Benchmark for CH3LaO7S (P43)

Volume: calculated: r2SCAN+rVV10 10.86 Å³/atom | expt.: 11.18 Å³/atom (296 K, diffraction); 11.14 Å³/atom (293 K, diffraction)